## CaIr2P2 in I4/mmm
DFT-r2SCAN results
volume: 15.6 Å³ per atom
expt.: CaIr2P2 (P3221): volume 17.74 Å³/atom (diffraction)

## CuRhF₆ in R3̄, rhombohedral
DFT-HSE06 results
computed bandgap energy: 1.43 eV

## CaFeO₂Cl in P2₁/m, monoclinic
r2SCAN+U results
computed bandgap energy: 1.69 eV

## MnRh₂N in I4/mmm, tetragonal
DFT-PBE results
volume: 11.7 Å³ per atom

## HfCl₂F₂ in I4/mmm, tetragonal
r2SCAN+rVV10 results
enthalpy of formation: -3.05 eV per atom

## CoPtI₆ in C2, monoclinic
r2SCAN+U+rVV10 results
highest magnetic moment on any atom: 2.60 μ_B
saturation magnetic polarisation Js: 0.00 T
FM stabilisation energy against the most favourable competing order: -2 meV per magnetic atom

## Sc₇Tl₃ in Immm, orthorhombic
DFT-r2SCAN results
remark: the magnetic order is undecided
net magnetization: 0.39 μB per atom

## GdAl₃O₆ in P6₃/m, hexagonal
DFT-PBE results
net magnetization: 0.00 μB per atom

## VCo₂B₄ in P4₂/mmc, tetragonal
DFT-r2SCAN results
K0: 311 GPa

## stannite Cu₂MnSnSe₄ in I4̄2m, tetragonal
DFT-r2SCAN results
highest magnetic moment on any atom: 4.26 μ_B
saturation magnetic polarisation Js: 0.00 T
FM stabilisation energy against the most favourable competing order: -13 meV per magnetic atom

## AgCrS₂ in Fd3̄m, cubic
DFT-r2SCAN results
computed smallest direct band-gap energy Eg,dir: 1.24 eV

## AgNbO₃ in R3, rhombohedral
DFT-r2SCAN results
volume: 12.3 Å³ per atom
expt.: AgNbO3 (Pbcm): volume 12.15 Å³/atom (292 K, diffraction)

## Cs2CdGeBr6 in P4mm
DFT-r2SCAN results
crystal density: 4.46 g/cm3
energy relative to the most stable decomposition products: 20 meV/atom
E_coh per atom: 2.78 eV per atom

## LiLuI₄ in P2/c, monoclinic
r2SCAN+rVV10 results
computed bandgap energy: 3.22 eV

## CdI2-type TiCl₂ in P3̄m1, trigonal
r2SCAN+U+rVV10 results
area-normalized exfoliation energy: 12.5 meV/Å²

## Li4NBr in R-3m
DFT-HSE06 results
computed smallest direct band-gap energy Eg,dir: 2.98 eV